Crystal	Symmetry	System	Theory	Remark	Result	experimental value
orthorhombic In2Al2NP3	Amm2, #38	(001) plane strained biaxially by -4.5%, remaining dimensions unchanged	HISS	-	computed electronic band gap 0.46 eV	-
cubic La2InGa	Fm-3m, #225	-	LDA	-	DOS near EF (about ±0.2 eV) 0.657 states/eV per atom; mean carrier speed at the Fermi energy 3.267 10⁵ m/s	-
monoclinic Mg2SbAs3	C2, #5	-	SevenNet-0 (machine-learned potential)	-	isotropic shear modulus μ (Hill approximation) 9.93 GPa; Hill Young's modulus EH 27.00 GPa; ω_max(Γ) of the simulation cell 248.1 cm-1; energy relative to the composition-weighted average of MgAs2 and MgSb2 in their I4122 forms -12.46 meV atom⁻¹; Poisson's ratio (Hill) 0.360; aggregate compressional wave velocity VP 3.305 km/s	-
orthorhombic LaYRhPd	Amm2, #38	-	HSE06	doubtful: it includes the strain energy of another functional's geometry	ΔHf -0.96 eV atom⁻¹	-
VFe2ZnN	P4/mmm	-	PBEsol	not the ground state	DOS near EF (about ±0.2 eV) 1.037 states/eV per atom; electron spin polarization in an energy window around EF 16.18 %; maximum spin magnetic moment on a single atom 0.506 μB	-
monoclinic In3GaAlP5	Cm, #8	at a pressure of 4 GPa	rev-vdW-DF2	-	mean atomic volume 22.8 Å^3/atom	-
triclinic Ga2Si4O11	P-1, #2	-	LDA	-	computed electronic band gap 3.61 eV	-
rhombohedral TlVF6	R-3m, #166	-	PET-MAD-S 1.6 (machine-learned potential)	-	elastic stiffness coefficient c44 2.84 GPa; Poisson's ratio (Hill) 0.327; aggregate compressional wave velocity VP 2.379 km/s; polycrystalline transverse sound velocity 1.206 km/s; Debye temperature from elastic constants 162.1 K	-
rhombohedral Ca2PdSe	R-3m, #166	-	HSE06	-	computed electronic band gap 0.56 eV	-
wurtzite ZnSe	-	at a pressure of 4 GPa	PBEsol	-	cell parameter a 3.906 Å; c 6.430 Å; ρ 5.644 g/cm³; mean NN distance 2.398 Å; min. Zn–1NN distance 2.398 Å; maximum distance from Zn to its first-shell neighbors 2.400 Å	ZnSe (hexagonal, P63mc) at ambient pressure: a = 4, c = 6.54 Å; ZnSe (wurtzite, P63mc) at ambient pressure: density 5.26 g/cm³ (300 K)
InGeCrF6	P3	-1.5% uniaxial strain along [11-20]	PBEsol+DMFT	-	largest screened d-shell local moment in the paramagnetic phase 2.957 μB; maximum short-time (τ = 0) d-shell moment 3.039 μB	-
tetragonal Sc2GaAlN4	I-4, #82	-	PBEsol	-	computed electronic band gap 2.71 eV	-
monoclinic SbAsTe2Se	Cm, #8	-	r2SCAN+D3(BJ)	-	⟨dNN⟩ for Te 2.774 Å; ⟨dNN⟩ for Se 2.577 Å	-
monoclinic Ba2Ca2Au4As3P	Cm, #8	at a pressure of 1 GPa	HSE06	-	computed electronic band gap 0.00 eV	-
Hg2GeSiAs4	I-4	-	r²SCAN	-	mean atomic volume 24.7 Å^3/atom	-
CaMgBi	I4/mmm	-	PBEsol	-	elastic stiffness coefficient c33 84.51 GPa; elastic stiffness coefficient c44 19.14 GPa; Poisson's ratio (Hill) 0.241; aggregate compressional wave velocity VP 3.696 km/s; polycrystalline transverse sound velocity 2.160 km/s; Debye temperature from elastic constants 236.1 K	-
trigonal B3PAsSb	P3m1, #156	-0.75% biaxial strain parallel to (0001)	PET-MAD-S 1.6 (machine-learned potential)	-	minimum optical phonon frequency ω_min at the Γ point (imaginary modes negative) 101.2 cm-1; lattice thermal conductivity at 300 K, averaged over x, y and z 201.3 W/mK; 300 K lattice thermal conductivity (LTC) transverse to the c axis 251.1 W/mK; lattice thermal conductivity κL along c at 300 K 101.5 W/mK; average lattice thermal conductivity of the isotopically pure crystal at 300 K 235.0 W/mK	-
MgHg3S3Te	Pmn21	-	PBEsol	-	computed Eg (direct) 0.268 eV	-
rhombohedral Ge3Si7	R3m, #160	-	GFN1-xTB (tight binding)	without LO-TO splitting	highest Γ-point phonon frequency 434 cm-1	Ge3Si7 (alloy, Fd-3m): highest zone-centre phonon 499 cm⁻¹ (film, Raman)
monoclinic Cu2Ge3O8	C2/m, #12	-	r²SCAN	not the ground state	conduction-band effective mass 3.83 m_e	-
trigonal Re4S3Se5	P3m1, #156	in the W4S3Se5 lattice	rVV10	-	net spin moment 0.01 μB per atom	-
hexagonal NbPtZn	P-6m2, #187	-	revTPSS	-	DOS near EF (about ±0.2 eV) 0.416 states/eV per atom; mean carrier speed at the Fermi energy 5.790 10⁵ m/s	-
Sn4SSeTe2	R3m	-	PET-OMat-S (machine-learned potential)	without LO-TO splitting	highest Γ-point phonon frequency 191 cm-1	-
tetragonal Ga4GeSb2Te	I-42m, #121	-	MS0	-	mean atomic volume 27.7 Å^3/atom	-